| Crystal | Space group | Case | Method | Remark | Result | experiment |
|---|---|---|---|---|---|---|
| Al2NP | R3m | - | DFT (PBEsol) | - | lowest optical-branch frequency at the BZ center (negative for an imaginary mode) 147.3 cm-1 | - |
| In2AsSb | P-4m2 | under 3 GPa pressure | DFT (PBE) | - | lowest optical-branch frequency at the BZ center (negative for an imaginary mode) 33.93 cm-1 | - |
| tetragonal lead titanate | P4mm | +1% (001) biaxial strain | DFT (PBEsol) | - | lowest optical-branch frequency at the BZ center (negative for an imaginary mode) 73.34 cm-1; average high-frequency dielectric constant 7.388; zero-frequency electronic refractive index (directional average) 2.718 | unstrained PbTiO3 (P4mm): electronic permittivity 6.25, refractive index 2.668 (ceramic, at 633 nm, 300 K, ellipsometry) |
| lithium iodate | P63 | -1% (0001) biaxial strain | DFT (PBE) | - | lowest optical-branch frequency at the BZ center (negative for an imaginary mode) 89.77 cm-1; average high-frequency dielectric constant 3.723; zero-frequency electronic refractive index (directional average) 1.929; Δn (n_e − n_o) -0.135 | unstrained LiIO3 (P63): electronic permittivity 3.61 (in the basal plane, measured optical dielectric tensor); unstrained LiIO3 (hexagonal, P63): refractive index 1.883 (at 633 nm); unstrained LiIO3 (α, P63): size of the birefringence 0.1406 (single crystal, at 1060 nm) |
| Ge2Au2Te5 | P-3m1 | - | rVV10 | - | lowest optical-branch frequency at the BZ center (negative for an imaginary mode) -43.56 cm-1 | - |
| cubic cesium zirconium iodide | - | +0.8% (001) biaxial strain | DFT (PBEsol) | - | lowest optical-branch frequency at the BZ center (negative for an imaginary mode) 11.01 cm-1; average high-frequency dielectric constant 4.741; zero-frequency electronic refractive index (directional average) 2.177 | - |
| CaFe2PbO6 | P4/mmm | - | PET-OMat-S (machine-learned potential) | - | lowest optical-branch frequency at the BZ center (negative for an imaginary mode) 35.06 cm-1 | - |
| MgCu7O8 | Pm | - | MACE-MPA-0 (machine-learned potential) | - | lowest optical-branch frequency at the BZ center (negative for an imaginary mode) 41.05 cm-1 | - |
| antiperovskite AlTi3N | - | +2% [110] uniaxial strain | DFT-LDA | - | lowest optical-branch frequency at the BZ center (negative for an imaginary mode) 179.8 cm-1 | - |
| Zr3VB4 | Pm | - | PET-OMat-S (machine-learned potential) | - | lowest optical-branch frequency at the BZ center (negative for an imaginary mode) 170.0 cm-1 | - |
| Cu2NiCo | P3m1 | - | PET-OMat-S (machine-learned potential) | - | lowest optical-branch frequency at the BZ center (negative for an imaginary mode) 82.28 cm-1 | - |
| InB2N2P | P3m1 | - | MACE-MPA-0 (machine-learned potential) | - | lowest optical-branch frequency at the BZ center (negative for an imaginary mode) 86.13 cm-1 | - |
| GaAl3P4 | P-43m | - | DFT (PBEsol) | - | lowest optical-branch frequency at the BZ center (negative for an imaginary mode) 112.8 cm-1; average high-frequency dielectric constant 8.888; zero-frequency electronic refractive index (directional average) 2.981; Δn (n_e − n_o) 0.000 | - |
| Hg5S3SeTe | Imm2 | - | Stillinger-Weber (force field) | - | lowest optical-branch frequency at the BZ center (negative for an imaginary mode) 35.94 cm-1 | - |
| Sn2NiCu5 | Pm | - | PET-OMat-S (machine-learned potential) | - | lowest optical-branch frequency at the BZ center (negative for an imaginary mode) 95.44 cm-1 | - |
| L12 Co3Ti | - | - | WC | doubtful | lowest optical-branch frequency at the BZ center (negative for an imaginary mode) 198.7 cm-1 | - |
| KMgAs | P4/nmm | -1.5% biaxial strain in the (100) plane | DFT (PBE) | - | lowest optical-branch frequency at the BZ center (negative for an imaginary mode) 99.70 cm-1 | - |
| Mo3Te | Fm-3m | - | PET-OMat-S (machine-learned potential) | - | lowest optical-branch frequency at the BZ center (negative for an imaginary mode) -72.76 cm-1 | - |
| Hf2SrBaO6 | Imm2 | at the lattice parameters of BaSrTi2O6 | DFT (PBEsol) | - | lowest optical-branch frequency at the BZ center (negative for an imaginary mode) -29.53 cm-1; average high-frequency dielectric constant 4.660; zero-frequency electronic refractive index (directional average) 2.159 | - |
| PtCaSr3O6 | R-3c | - | MACE-MPA-0 (machine-learned potential) | - | lowest optical-branch frequency at the BZ center (negative for an imaginary mode) 97.18 cm-1 | - |
| GaAlN2 | R-3m | on the lattice of ScAlN2 | PET-MAD-S 1.6 (machine-learned potential) | - | lowest optical-branch frequency at the BZ center (negative for an imaginary mode) 103.3 cm-1 | - |
| B4 zinc oxide | - | -1.2% [0001] uniaxial strain | DFT-LDA | - | lowest optical-branch frequency at the BZ center (negative for an imaginary mode) 91.14 cm-1 | - |
| Janus SnSSe | P3m1 | under 1 GPa pressure | PBE+D3(BJ) | - | lowest optical-branch frequency at the BZ center (negative for an imaginary mode) 146.7 cm-1 | - |
| InY2N3 | P-3m1 | under 15 GPa pressure | r2SCAN meta-GGA | - | lowest optical-branch frequency at the BZ center (negative for an imaginary mode) 118.8 cm-1; average high-frequency dielectric constant 7.818 | - |